Calculated properties

AuZn [#194]; PBEsol; formation energy: -0.1 eV/atom; vs lab value: AuZn (Pm-3m): formation enthalpy -46.1 kJ/mol (298 K)
tetragonal BiOBr [P4/nmm], +1.6% biaxial strain in the (001) plane; LDA; hole mass (harmonic mean over directions): 1.206 m_e
orthorhombic CuTe; LDA; bulk modulus: 29 GPa
lonsdaleite Ge; PBEsol; volume: 23 Å³/atom; vs lab value: Ge (Fd-3m): volume 22.64 Å³/atom (298 K, diffraction)
Cl₃CrCs [#12]; PBE (remark: not the ground state; doubtful: it includes the strain energy of another functional's geometry); formation energy: -1.5 eV/atom
Cd₂ClP [#160]; PBE+D3(BJ); lowest optical phonon at the zone centre (negative if imaginary): 30.99 cm⁻¹
AlC₄SiZr₆ [#187]; MACE-MPA-0 (machine-learned potential); elastic constant C44: 121.3 GPa
ordered Ge₁.₅Si₁.₅N₄ [#6], ε_biax = -1% in the (001) plane; HSE06@PBE; calculated band gap: 4.6 eV
ordered Sn₀.₅Ge₀.₅ [#3]; AM05; density of states within about 0.2 eV of the Fermi level: 0.426 states/eV per atom
TiTaMo6 [P4/mmm], +3% uniaxial strain along [100]; SCAN; density of states within about 0.2 eV of the Fermi level: 0.554 states/eV per atom
rhombohedral BN; GFN1-xTB (tight binding); bulk modulus: 126 GPa; vs lab value: bulk modulus 33.4 GPa (rhombohedral, energy-dispersive XRD)
Bi₂Se₃, nanosheet, in-plane strain: +3%, biaxial; HSE06; calculated smallest direct gap: 1.653 eV
Cs2Ti3MnO9 [C2/m]; PBE+U; net magnetic moment: 0.0 μB/atom
NiPtS2 [P-3m1]; PBEsol; formation energy: -0.2 eV/atom
orthorhombic SeSn [#62]; rev-vdW-DF2; bulk modulus: 30 GPa; vs lab value: bulk modulus 31 GPa (isothermal)
ordered Zn₀.₅Mg₀.₅O [#129]; PBE; lowest optical phonon at the zone centre (negative if imaginary): 13.44 cm⁻¹